{"formula": "Ruddlesden–Popper Li2SrNb2O7", "sg": "I4/mmm, No. 139", "case": "+0.5% equibiaxial strain in (001)", "xc": "HSE", "computed band gap [eV]": 3.00}
{"formula": "MgBe3Se4", "sg": "P-43m, No. 215", "case": "+1.5% equibiaxial strain in (001)", "xc": "HSE", "computed band gap [eV]": 3.49}
{"formula": "C4H10Se", "sg": "P1, No. 1", "case": "+0.5% equibiaxial strain in (010)", "xc": "LDA", "computed band gap [eV]": 3.88}
{"formula": "CsKLaBiS4", "sg": "P2/m, No. 10", "xc": "sX-LDA", "computed band gap [eV]": 2.34}
{"formula": "K2CdSiS4", "sg": "I-42m, No. 121", "case": "same cell size and shape as Ag2CdSiS4", "xc": "MN15-L", "computed band gap [eV]": 2.32}
{"formula": "Ga6P2AsSb3", "sg": "P3m1, No. 156", "xc": "r2SCAN0", "remark": "doubtful", "computed band gap [eV]": 0.57}
{"formula": "TaNb6WC4", "sg": "P3m1, No. 156", "case": "+1% equibiaxial strain in (0001)", "xc": "GGA-PBEsol", "computed band gap [eV]": 0.00}
{"formula": "TlLi2BiCl6", "sg": "R-3, No. 148", "case": "at 2 gigapascals", "xc": "GLLB-SC", "computed band gap [eV]": 5.05}
{"formula": "Sr2SnO4", "sg": "P42/ncm", "case": "+3.6% biaxial strain in the (001) plane", "xc": "HSE", "computed band gap [eV]": 4.14, "observed": "unstrained Sr2SnO4 (Cmce): optical gap 4.6 eV (roughly, at an unstated temperature, by optical absorption)"}
{"formula": "HfOSe", "sg": "P4/nmm, No. 129", "case": "ε_biax = -2.25% in the (110) plane, all other strains zero", "xc": "r²SCAN", "computed band gap [eV]": 1.11}
{"formula": "Mn4HgO5", "sg": "I4/m, No. 87", "case": "same cell size and shape as Cd4HgO5", "xc": "HSE", "computed band gap [eV]": 0.00}
{"formula": "Ta4MoRuC2N4", "sg": "Cm, No. 8", "xc": "HSE", "computed band gap [eV]": 0.00}